Computed values

[BKS (force field)] moganite (silica), ε_biax = +1.5% in the (100) plane (remark: doubtful): volume = 12.3 Å³/atom [experimental value: unstrained SiO2 (C2/c): volume 12.67 Å³/atom (298 K, diffraction)]
[vdW-DF-cx] LaCuSnS₃ (P2₁/m, no. 11), ε_biax = +2% in the (001) plane: volume = 23.0 Å³/atom
[r2SCAN meta-GGA] wolframite-type scandium niobate: volume = 11.6 Å³/atom
[vdW-DF] Mg₂SeTe (I-42d, no. 122), under 6 GPa: volume = 28.1 Å³/atom
[DFT (PBEsol)] TiPtPd (P4/nmm, no. 129): volume = 15.1 Å³/atom
[HSE06 hybrid DFT] AgCuMgSiSe₄ (I-4, no. 82): volume = 23.7 Å³/atom
[MACE-MPA-0 (machine-learned potential)] NbSi (P2₁3, no. 198): volume = 16.3 Å³/atom
[r2SCAN+D3(BJ)-ATM] Sr₂CuAgAl₄Si₂ (C2, no. 5): volume = 19.8 Å³/atom
[r2SCAN+D3(BJ)-ATM] NaLi₂S₉ (Imm2, no. 44): volume = 20.4 Å³/atom
[PET-OMat-S (machine-learned potential)] Pd₅Ni (P4/mmm, no. 123): volume = 14.6 Å³/atom
[rMS-RPBEl] SnSi₃CGe₃ (P3m1, no. 156): volume = 20.1 Å³/atom
[r2SCAN+SOC] TiRu7 (Cmm2): volume = 13.7 Å³/atom
[r2SCAN meta-GGA] ScRuCo₂C (P4/mmm, no. 123), ε_biax = -2% in the (001) plane: volume = 11.5 Å³/atom
[rMS-RPBEl] RbICl₂ (rubidium dichloroiodide) (R-3m, no. 166): volume = 42.7 Å³/atom
[modified Tersoff (force field)] BC8 silicon, ε_biax = -0.5% in the (111) plane: volume = 18.0 Å³/atom [experimental value: unstrained Si (Ia-3): volume 18.26 Å³/atom (diffraction)]
[r2SCAN+D3(BJ)] Zr₃SSe₅ (P3m1, no. 156): volume = 25.0 Å³/atom